With LDA, we obtain for lithium superoxide (Fm-3m) a density of states within about 0.2 eV of the Fermi level of 0.663 states/eV per atom, a mean Fermi velocity of 6.364 10⁵ m/s and an energy relative to the Pnnm structure of 945.2 meV/atom.
Calculations on Ru<sub>4</sub>Mo<sub>3</sub> (I4/mmm) (in the unit cell of W<sub>4</sub>Mo<sub>3</sub>) with PBEsol (remark: doubtful) yield a density of states within about 0.2 eV of the Fermi level of 1.247 states/eV per atom.
Calculations on Ti<sub>2</sub>Ni<sub>2</sub>Au (P4/mbm) with r2SCAN yield a density of states within about 0.2 eV of the Fermi level of 0.579 states/eV per atom.
With TASK, we obtain for In2O (R-3m) a density of states within about 0.2 eV of the Fermi level of 0.170 states/eV per atom.
With HSE06, we obtain for ZrV<sub>2</sub>N (Cmmm) a density of states within about 0.2 eV of the Fermi level of 0.553 states/eV per atom and a mean Fermi velocity of 4.582 10⁵ m/s.
With PBEsol, we obtain for NiVSb<sub>2</sub> (P6<sub>3</sub>/mmc) a density of states within about 0.2 eV of the Fermi level of 0.701 states/eV per atom, a shear modulus (Hill average) of 59.67 GPa, a Young's modulus (Hill average) of 154.6 GPa, an elastic constant C11 of 173.7 GPa, an elastic constant C12 of 87.10 GPa and an elastic constant C13 of 104.1 GPa.
With HISS, we obtain for BaAg<sub>2</sub>ZnSb (Imm2) a density of states within about 0.2 eV of the Fermi level of 0.249 states/eV per atom.
Calculations on VSCl (C2/m) with r2SCAN (remark: doubtful: the average over energy may be far from the value at the Fermi level itself, and can even change the other way) yield a density of states within about 0.2 eV of the Fermi level of 0.543 states/eV per atom.
Calculations on NaCl-type mercury telluride (P = 2 GPa) with SCAN yield a density of states within about 0.2 eV of the Fermi level of 0.550 states/eV per atom and a mean Fermi velocity of 8.933 10⁵ m/s.
Calculations on Mo2SnS3Se3 (P3m1) with LDA yield a density of states within about 0.2 eV of the Fermi level of 0.316 states/eV per atom.
Calculations on ScPt<sub>2</sub>Zn<sub>2</sub> (P4/mmm) with PBEsol+SOC yield a density of states within about 0.2 eV of the Fermi level of 0.548 states/eV per atom.
Calculations on CsCl-type CoFe with PBEsol+SOC yield a density of states within about 0.2 eV of the Fermi level of 0.814 states/eV per atom, a largest spin moment on one atom of 2.730 μB and a largest orbital moment on one atom, in size of 0.067 μB. Experimentally, CoFe (Pm-3m) has an ordered moment of 3 μB (CuZn type, for Fe, ordered state).
With rev-vdW-DF2, we obtain for Co<sub>4</sub>Ni<sub>4</sub>N (I4/mmm) (+2.4% uniaxial strain parallel to [001]) a density of states within about 0.2 eV of the Fermi level of 1.449 states/eV per atom, a spin polarisation near the Fermi level of -60.64 % and a largest spin moment on one atom of 1.202 μB.
Calculations on Sc<sub>3</sub>CoPt<sub>2</sub> (P4/mmm) ((001)-plane biaxial strain: +1.5%, cell clamped out of plane) with LDA yield a density of states within about 0.2 eV of the Fermi level of 0.669 states/eV per atom.
Calculations on ZrTiCo<sub>2</sub> (Fm-3m) (-2.4% equibiaxial strain in (111)) with WC yield a density of states within about 0.2 eV of the Fermi level of 1.164 states/eV per atom, a mean Fermi velocity of 2.709 10⁵ m/s, a spin polarisation near the Fermi level of 5.78 % and a largest spin moment on one atom of 0.766 μB.
With PBEsol, we obtain for La<sub>2</sub>N (P6<sub>3</sub>mc) a density of states within about 0.2 eV of the Fermi level of 0.897 states/eV per atom.
Calculations on Hf<sub>2</sub>IrSi<sub>2</sub> (P4/mbm) with r2SCAN yield a density of states within about 0.2 eV of the Fermi level of 0.376 states/eV per atom.
With LDA, we obtain for Zr<sub>3</sub>Pd<sub>4</sub>In<sub>2</sub> (P-3m1) (P = 3 GPa) a density of states within about 0.2 eV of the Fermi level of 0.542 states/eV per atom.
Calculations on Ca<sub>2</sub>PdAu<sub>3</sub>In<sub>2</sub> (P3m1) (+2% equibiaxial strain in (0001)) with vdW-DF yield a density of states within about 0.2 eV of the Fermi level of 0.464 states/eV per atom.
Calculations on chromium vanadate (Cmmm) with rSCAN (remark: doubtful) yield a density of states within about 0.2 eV of the Fermi level of 0.319 states/eV per atom, a spin polarisation near the Fermi level of 99.99 % and a largest spin moment on one atom of 2.538 μB. Measurements on CrVO4 (Cmcm) find an ordered moment of 2.1 μB (powder, for Cr, 4.2 K, low-resolution neutron diffraction).
With r2SCAN+D3(BJ)-ATM, we obtain for CuTi<sub>4</sub>Al<sub>5</sub> (P4/mmm) (shear strain of +1.5% between the [001] and [110] directions) a density of states within about 0.2 eV of the Fermi level of 0.649 states/eV per atom, an energy relative to the unstrained cell of 1.376 meV/atom and a shear stress of 1.927 GPa.
Calculations on YZnAl (P6<sub>3</sub>/mmc) (-3.6% equibiaxial strain in (0001)) with N12-SX (remark: doubtful: the average over energy may be far from the value at the Fermi level itself, and can even change the other way) yield a density of states within about 0.2 eV of the Fermi level of 0.419 states/eV per atom.
Calculations on CrNb<sub>9</sub> (P4/mmm) with PBEsol yield a density of states within about 0.2 eV of the Fermi level of 1.387 states/eV per atom.
With r2SCAN, we obtain for TaWMo<sub>3</sub> (Cm) ((001)-plane biaxial strain: -3.6%, cell clamped out of plane) a density of states within about 0.2 eV of the Fermi level of 0.427 states/eV per atom, an energy relative to the unstrained cell of 87.83 meV/atom and a mean in-plane stress, positive in tension of -26.02 GPa.